Calculated properties

Measurements on Al (Fm-3m) find a volume of 16.41 Å³/atom (diffraction). When dhcp Al in P63/mmc is calculated with EAM (force field), the average volume per atom is 16.9 Å3/atom.
Experiment gives CsH (Pm-3m) a = 3.82 Å (powder, 100 K). Experiment gives CsH (rock salt, Fm-3m) a density of 3.42 g/cm³ (direct determination). We ran GGA-PBE on CsCl-type CsH in #221 and found that its lattice parameter a is 3.858 Å, its ρ is 3.871 g/cm3, its average distance from each atom to its closest neighbor is 3.342 Å, its shortest Cs–neighbor distance in the first coordination shell is 3.342 Å and its maximum distance from Cs to its first-shell neighbors is 3.342 Å.
We ran GGA-PBEsol on rutile (TiO$_{2}$) (+2.4% biaxial strain in the (001) plane) and found that its energy difference ΔE with respect to the unstrained lattice is 12.33 meV/atom and its ⟨σ$_{∥}$⟩ (tension positive) is 8.000 GPa.
When rhombohedral ordered In$_{0.5}$GaAl$_{0.5}$Se$_{3}$ in #146 (-3% uniaxial strain along [0001]) is calculated with optB88-vdW, the average volume per atom is 23.3 Å3/atom.
We ran optB88-vdW on trigonal TaSi$_{2}$C$_{3}$ in #156 (-2.4% biaxial strain in the (0001) plane) and found that its near-Fermi-level density of states (DOS, window half-width ≈ 0.4 eV) is 0.224 states/eV per atom.
When a two-dimensional crystal of CdI$_{2}$ (+1% biaxial strain in its plane) is calculated with r²SCAN, the conduction-band effective mass is 0.49 m₀.
We ran GGA-PBE on orthorhombic La$_{2}$YAl$_{3}$O$_{9}$ in #65 and found that its theoretical energy gap is 3.27 eV.
When hexagonal ordered W$_{0.5}$Mo$_{0.5}$S$_{2}$ in #187 (+1% biaxial strain in the (0001) plane) is calculated with LDA, the average volume per atom is 17.1 Å3/atom.